MgInP (No. 156)
functional: GGA-PBEsol
remark: without LO-TO splitting
maximum zone-center phonon frequency (no LO-TO splitting): 255 cm-1

ZnSnSeO6 (P312)
functional: r²SCAN
ρ_calc: 6.039 g/cm^3
average distance from each atom to its closest neighbor: 1.880 Å
a: 5.042 Å
unit-cell parameter c: 4.484 Å
average nearest-neighbor distance at the 6-coordinate Zn site: 2.169 Å

Sr2Ca4TeSe5 (No. 5)
functional: AM05
directionally averaged hole effective mass (harmonic mean): 0.395 m_e

Ta3MnRh4 (No. 139)
functional: PET-OMat-S (machine-learned potential)
bulk elastic modulus: 211 GPa

K4CdP2 (No. 166)
functional: GGA-PBEsol
remark: without LO-TO splitting
maximum zone-center phonon frequency (no LO-TO splitting): 344 cm-1
experimental value: highest zone-centre phonon = 355 cm⁻¹ (powder, far-infrared absorption)

Heusler FeCo2Ge (No. 225), +1.6% axial strain in the [111] direction
functional: GGA-PBEsol
volume per atom: 11 Å^3/atom

Ge4S3SeTe4 (No. 156)
functional: rVV10
ρ_calc: 5.236 g/cm^3
average distance from each atom to its closest neighbor: 2.724 Å
a: 3.575 Å
unit-cell parameter c: 27.97 Å
average nearest-neighbor distance at the 6-coordinate Ge site: 2.843 Å

Sr3AsIBr2 (No. 123)
functional: AFQMC
cohesive energy of the solid: 3.717 eV per atom